- alpha-Zn2V2O7, (001)-plane biaxial strain: +1%: DFT-PBEsol lowest zone-center optical phonon frequency (negative if imaginary) 74.16 cm-1, ε∞ (isotropic average) 4.429, isotropically averaged refractive index n(λ → ∞) 2.105
- intermetallic RbKLiBi [P21/m, No. 11]: MS0 average electron effective mass 0.14 m0
- sodium terbium oxide NaTbO2 [I41/amd, No. 141], (001)-plane biaxial strain: +1%: DFT-r2SCAN volume 13.9 Å3/atom
- intermetallic ScTi5W2Zn4 [I4/mmm, No. 139]: r²SCAN+D3(BJ) volume 15.9 Å3/atom
- AlN [F-43m], at 6 GPa: MEAM (force field) volume 10.2 Å3/atom; vs measured: AlN (P63mc) at ambient pressure: volume = 10.43 Å³/atom (diffraction)
- titanium carbide TiC [P-6m2, No. 187], in the TiN lattice: DFT-r2SCAN lowest zone-center optical phonon frequency (negative if imaginary) 314.6 cm-1
- L12 TaIr3 [Pm-3m, No. 221], P = 8 GPa: DFT-HSE06 electronic density of states near the Fermi level (within about 0.2 eV) 0.210 states/eV per atom, average Fermi velocity 8.682 10⁵ m/s
- NiCoS2 [P-4m2], +1.5% uniaxial strain along [100]: PBEsol+DMFT largest lasting magnetic moment of any d shell in the paramagnetic regime 0.505 μB, maximum short-time (τ = 0) d-shell moment 1.616 μB, quasiparticle mass enhancement 1.529
- intermetallic PtCuAl2 [Cm, No. 8]: DFT-PBEsol ⟨d⟩ from the Pt site to its 13 NNs 2.775 Å
- Al2 B1 Ga1 N4 [I-4, No. 82], (001)-plane biaxial strain: -1%: SOGGA elastic strain energy 2.068 meV atom⁻¹, mean in-plane stress σ∥ (positive = tensile) -3.472 GPa
- magnesium indium zirconium nitride MgIn2ZrN4 [I-42m, No. 121]: PET-OMat-S (machine-learned potential) c44 65.66 GPa, Poisson's ratio (Voigt–Reuss–Hill average) 0.317, polycrystalline longitudinal elastic wave velocity vl 5.854 km s⁻¹, transverse elastic wave velocity in the polycrystal 3.033 km s⁻¹, Debye temperature from elastic constants 407.5 K
- chalcopyrite ZnSnAs2, under uniaxial strain of -2.4% in the [001] direction, other dimensions fixed: DFT-r2SCAN computed energy gap 0.37 eV; vs measured: unstrained ZnSnAs2 (chalcopyrite, I-42d): band gap = 0.73 eV (300 K)
- In2Ga2AsSb3 [Pmm2], +2% biaxial strain in the (100) plane, other dimensions held: SevenNet-0 (machine-learned potential) elastic strain energy 6.800 meV atom⁻¹, mean in-plane stress σ∥ (positive = tensile) 1.653 GPa
- intermetallic Ti2WNi [P4/mmm, No. 123]: PET-OMat-S (machine-learned potential) bulk modulus B 164 GPa
- CrP [I41md]: DFT-r2SCAN volume 12.1 Å3/atom; vs measured: CrP (Pnma): volume = 12.47 Å³/atom (diffraction)
- strontium titanium tin oxide Sr4TiSnO8 [C2/m, No. 12]: DFT-PBEsol volume 14.1 Å3/atom
- A15 Mo3Sn [Pm-3n]: DFT-HSE06 (remark: doubtful: it includes the strain energy of another functional's geometry) E_form 0.05 eV atom⁻¹
- Ge3 S4 Se4 Si1 [P1, No. 1]: PET-OMat-S (machine-learned potential) G_Hill 11.89 GPa, Young's modulus E in the Hill approximation 28.95 GPa, maximum phonon frequency at Γ (simulation cell) 492.2 cm-1, mixing energy relative to GeSSe and SiSSe in the Cc structure -1.940 meV atom⁻¹, Poisson's ratio (Voigt–Reuss–Hill average) 0.217, polycrystalline longitudinal elastic wave velocity vl 3.067 km s⁻¹
- intermetallic FePb [P6/mmm, No. 191]: MACE-MPA-0 (machine-learned potential) E_form 0.39 eV atom⁻¹
- K3TaSe3S [Cm]: DFT-r2SCAN lowest zone-center optical phonon frequency (negative if imaginary) 46.55 cm-1
- VCoGe [F-43m]: DFT-HSE06 c44 102.8 GPa, Poisson's ratio (Voigt–Reuss–Hill average) 0.288, polycrystalline longitudinal elastic wave velocity vl 6.743 km s⁻¹, transverse elastic wave velocity in the polycrystal 3.678 km s⁻¹, Debye temperature from elastic constants 514.0 K
- potassium aluminum silicide KAlSi [P63/mmc, No. 194]: PET-OMat-S+D3(BJ) (machine-learned potential) G_Hill 24.26 GPa, Young's modulus E in the Hill approximation 58.47 GPa, c11 115.4 GPa, c12 38.81 GPa, c13 1.85 GPa, c33 38.89 GPa
- barium indium oxide Ba2In2O5 [Ima2, No. 46], under uniaxial strain of +2.4% in the [100] direction, other dimensions fixed: PET-MAD-S 1.6 (machine-learned potential) elastic strain energy 4.548 meV atom⁻¹, axial stress under uniaxial loading (tensile positive) 3.462 GPa
- Li4Mg2Cd2Bi3Sb [Fmm2]: DFT-r2SCAN direction-averaged hole mass mh (harmonic mean) 0.101 m0, maximum phonon frequency at Γ (simulation cell) 307.6 cm-1, mixing energy relative to Li2MgCdBi2 and Li2MgCdSb2 in the P-4m2 structure 1.319 meV atom⁻¹